Simulation summary

Calculations on breithauptite (NiSb) (space group P6₃/mmc) with DFT-PBEsol yield a volume of 16.8 Å³/atom. Experiment gives it a volume of 17.22 Å³/atom (diffraction). With GFN1-xTB (tight binding), we obtain for lonsdaleite Ge (started as lonsdaleite) a volume of 24.3 Å³/atom. Experimentally, Ge (Fd-3m) has a volume of 22.63 Å³/atom (diffraction). With DFT-PBE, we obtain for PtCu₃ (space group Pm3̄m) (at 12 GPa) a volume of 12.2 Å³/atom. With PET-OMat-S (machine-learned potential), we obtain for B1 PbSe (+4.5% uniaxial strain along [001]) a volume of 31.1 Å³/atom. In the lab, unstrained PbSe (Fm-3m) shows a volume of 28.71 Å³/atom (diffraction). Calculations on PbTiS3 (space group P4mm) with DFT-PBEsol yield a volume of 22.9 Å³/atom. Calculations on GaAs with DFT-PBEsol yield a volume of 23.0 Å³/atom. Experimentally, it has a volume of 22.59 Å³/atom (diffraction). With PET-OMAD-S (machine-learned potential), we obtain for epsilon-ZrH2 (space group I4/mmm) (-2.4% uniaxial strain along [100]) a volume of 8.9 Å³/atom. As measured, unstrained ZrH2 (I4/mmm) has a volume of 9.09 Å³/atom (diffraction). With DFT (LDA), we obtain for CaAl2Si2-type BaMg₂As₂ a volume of 25.7 Å³/atom. Calculations on LiAgGe (space group P63/mmc) with DFT (LDA) yield a volume of 16.0 Å³/atom. With PET-OMat-S (machine-learned potential), we obtain for TaW₃ (space group P4/mmm) a volume of 16.6 Å³/atom. With PET-OMAD-S (machine-learned potential), we obtain for layered LiCoO2 (space group R-3m) a volume of 7.9 Å³/atom. In the lab, it shows a volume of 8.06 Å³/atom (diffraction). Calculations on NiSi₃P₄ (space group I4̄2m) (-1.5% biaxial strain in the (001) plane) with PET-OMat-S+D3(BJ) (machine-learned potential) yield a volume of 16.8 Å³/atom. Experiment gives unstrained NiSi3P4 (I-42m) a volume of 17.22 Å³/atom (diffraction). With DFT-PBEsol, we obtain for YHg (space group Pm-3m) a volume of 24.6 Å³/atom. Experiment gives it a volume of 24.92 Å³/atom (diffraction). With PBEsol+D3, we obtain for orthorhombic SiS₂ (space group Ibam) (+1.2% uniaxial strain along [100]) a volume of 22.8 Å³/atom. When unstrained SiS2 (Ibam) is measured, the volume is 24.65 Å³/atom (diffraction). Calculations on wurtzite MgSe (space group P6₃mc) with DFT-PBEsol yield a volume of 26.1 Å³/atom. With DFT-PBEsol, we obtain for ordered Sc₀.₅Al₀.₅N (space group P3m1) (+2.4% biaxial strain in the (0001) plane) a volume of 12.2 Å³/atom.